{"formula": "rhombohedral CdBe₃SeTe₃", "sg": "R3m, no. 160", "case": "pressurized to 2 GPa", "xc": "HSE06", "calculated direct band gap [eV]": 2.845}
{"formula": "rhombohedral LaHI₂", "sg": "R3m, no. 160", "xc": "HSE06+BSE", "remark": "doubtful", "E_b (lowest direct exciton) [eV]": 0.434, "index of refraction n at a wavelength of 589 nm accounting for electron-hole attraction": 2.428}
{"formula": "rhombohedral Zn₆HgS₆Se", "sg": "R3m, no. 160", "xc": "PET-OMat-S (machine-learned potential)", "arithmetic mean of the Voigt and Reuss shear moduli [GPa]": 29.91, "VRH Young's modulus [GPa]": 77.50, "elastic modulus C11 [GPa]": 107.5, "elastic modulus C12 [GPa]": 42.10, "elastic modulus C13 [GPa]": 36.33, "elastic modulus C33 [GPa]": 124.5}
{"formula": "trigonal Nb₃Co₂Cu", "sg": "P3̄m1, no. 164", "xc": "PBEsol", "remark": "without LO-TO splitting", "highest-frequency Γ mode without LO–TO splitting [cm⁻¹]": 259}
{"formula": "Rh2PdZn3", "sg": "P4/mmm", "case": "at 12 GPa", "xc": "PBEsol", "lowest optical-branch frequency at the BZ center (negative for an imaginary mode) [cm⁻¹]": 121.0}
{"formula": "BaSrGe4As4", "sg": "P2/m", "xc": "vdW-DF3-opt1", "formation energy from the elements [eV atom⁻¹]": -0.45}
{"formula": "cubic Cd₄LaY", "sg": "F4̄3m, no. 216", "xc": "r2SCAN", "lowest optical-branch frequency at the BZ center (negative for an imaginary mode) [cm⁻¹]": 60.82}
{"formula": "tetragonal LiBSiS₄", "sg": "I4̄, no. 82", "xc": "PBEsol", "B_0 [GPa]": 48}
{"formula": "CdGaAsO", "sg": "R3m", "xc": "r2SCAN", "volumetric mass density [g/cm3]": 5.811, "avg. NN distance r_NN [angstrom]": 2.125, "length of lattice vector a [angstrom]": 3.857, "c lattice constant [angstrom]": 18.17, "average nearest-neighbor distance at the 4-coordinate O site [angstrom]": 2.221}
{"formula": "trigonal W₃MoS₂Se₆", "sg": "P3m1, no. 156", "case": "+0.75% (0001) biaxial strain", "xc": "GFN1-xTB (tight binding)", "remark": "doubtful: it relaxed to a cell whose proportions differ from the given one's by over 8%", "strain energy per atom [meV/atom]": 1.271, "average in-plane stress (σ_xx + σ_yy)/2 (tensile > 0) [GPa]": 1.443}
{"formula": "CuAgHgI4", "sg": "I-4", "xc": "rVV10", "formation energy from the elements [eV atom⁻¹]": -0.50}
{"formula": "InAl3PAs3", "sg": "Pmm2", "case": "at 4 GPa", "xc": "r2SCAN+D3(BJ)-ATM", "static k value": 10.5}
{"formula": "rhombohedral Ta₂CSe₂", "sg": "R3̄m, no. 166", "xc": "RPA@r2SCAN", "formation energy from the elements [eV atom⁻¹]": -0.91}
{"formula": "trigonal Fe₅Pb", "sg": "P3̄m1, no. 164", "xc": "r2SCAN", "lowest optical-branch frequency at the BZ center (negative for an imaginary mode) [cm⁻¹]": 113.9}
{"formula": "NaHSe", "sg": "P21/m", "xc": "LDA", "hole effective mass (harmonic mean over directions) [m_0]": 0.503, "arithmetic mean of the Voigt and Reuss shear moduli [GPa]": 10.12, "VRH Young's modulus [GPa]": 26.67, "Hill-averaged Poisson ratio": 0.318, "isotropic aggregate V_P [km/s]": 3.420}
{"formula": "Ti2NiAl8", "sg": "P4/mmm", "xc": "HSE06", "formation energy from the elements [eV atom⁻¹]": -0.45}
{"formula": "tetragonal Ba₂SbZnN", "sg": "P4/mmm, no. 123", "xc": "HSE06", "calculated band gap [eV]": 0.00}
{"formula": "cubic TiRh₇", "sg": "Fm3̄m, no. 225", "case": "+3% (001) biaxial strain", "xc": "vdW-DF3-opt1", "cell volume per atom [Å³/atom]": 14.2}
{"formula": "SiO2", "sg": "C2", "case": "-1.5% uniaxial strain along [100]", "xc": "r2SCAN+D4", "orientationally averaged electronic relative permittivity ε_r,∞": 1.980, "orientationally averaged refractive index in the long-wavelength limit": 1.407, "observed": "unstrained SiO2 (amorphous): electronic permittivity = 2.15 (high-frequency dielectric constant); unstrained SiO2 (quartz): refractive index = 1.544 (white light)"}
{"formula": "PdNi2AgSn2", "sg": "Cmmm", "case": "+2.4% biaxial strain in the (100) plane, other dimensions held", "xc": "r2SCAN", "remark": "without LO-TO splitting", "highest-frequency Γ mode without LO–TO splitting [cm⁻¹]": 213}
{"formula": "tetragonal CsRbIn₂O₄", "sg": "I4̄, no. 82", "xc": "r2SCANh", "calculated band gap [eV]": 3.12}
{"formula": "orthorhombic TiW₂Co", "sg": "Imm2, no. 44", "xc": "EAM (force field)", "lowest optical-branch frequency at the BZ center (negative for an imaginary mode) [cm⁻¹]": 98.01}
{"formula": "Heusler NbCo₂Al", "case": "-0.8% (001) biaxial strain", "xc": "rSCAN", "electronic DOS in a window of about ±0.2 eV centered on the Fermi energy [states/eV per atom]": 0.212, "avg. Fermi velocity v_F [10⁵ m/s]": 4.453, "degree of spin polarisation around E_F [%]": 99.98, "largest local spin magnetic moment μ_spin [μB]": 1.162, "observed": "unstrained NbCo2Al (Fm-3m): ordered moment = 0.67 μB (for Co)"}
{"formula": "tetragonal Ta₂NiAu", "sg": "P4mm, no. 99", "xc": "PBEsol", "electronic DOS in a window of about ±0.2 eV centered on the Fermi energy [states/eV per atom]": 0.664, "avg. Fermi velocity v_F [10⁵ m/s]": 2.892, "unscreened plasma energy averaged over polarisation directions [eV]": 3.464, "in-plane Drude plasma frequency [eV]": 3.915, "Drude plasma energy ħω_p along the c axis [eV]": 2.309, "ρ × λ (directional average) [10⁻¹⁶ Ω m²]": 15.37}